Simulation summary

When TaCoSi in Pnma, #62 is calculated with r2SCAN, the cell volume per atom is 13 Å^3/atom. When RbBi2 in P63/mmc, #194 is calculated with r2SCAN+rVV10, the cell volume per atom is 36 Å^3/atom. We ran r2SCAN on PaBeAl3C4 in Cm and found that its cell volume per atom is 11 Å^3/atom. We ran r2SCAN on Zr28Ti8In8Pb5SnC20Bi6Te in Cm and found that its cell volume per atom is 19 Å^3/atom. When MgNi2F6 in P-31m is calculated with r2SCAN+U+rVV10, the cell volume per atom is 11 Å^3/atom. When AgGaTeS in Cc, #9 is calculated with r2SCAN+rVV10, the cell volume per atom is 25 Å^3/atom. When Ti2Hg2O in P-3m1, #164 is calculated with r2SCAN, the cell volume per atom is 16 Å^3/atom. When FeGa(AsO4)2 in P3221, #154 is calculated with r2SCAN+U, the cell volume per atom is 14 Å^3/atom. We ran r2SCAN+rVV10 on Nb3S4 in Pnnm, #58 and found that its cell volume per atom is 18 Å^3/atom. We ran HSE06 on InGa5O3N4 in P63/mmc and found that its cell volume per atom is 11 Å^3/atom. When NaCuAl2Te4 in I-4, #82 is calculated with r2SCAN+rVV10, the cell volume per atom is 30 Å^3/atom. We ran r2SCAN+U+rVV10 on Ca2CuO2Br2 in P4/mnc, #128 and found that its cell volume per atom is 20 Å^3/atom. Experiment gives Ca2CuO2Br2 (I4/mmm) a volume of 18.52 Å³/atom (diffraction). When SnIrCl5 in P21 is calculated with r2SCAN, the cell volume per atom is 30 Å^3/atom. When Na2Sr3NdCuZn4Si5 in P63mc, #186 is calculated with r2SCAN+rVV10, the cell volume per atom is 22 Å^3/atom. We ran r2SCAN on V9S11 in C2/m, #12 and found that its cell volume per atom is 18 Å^3/atom. We ran r2SCAN+rVV10 on Ac2SiF2 in P-3m1 and found that its cell volume per atom is 25 Å^3/atom.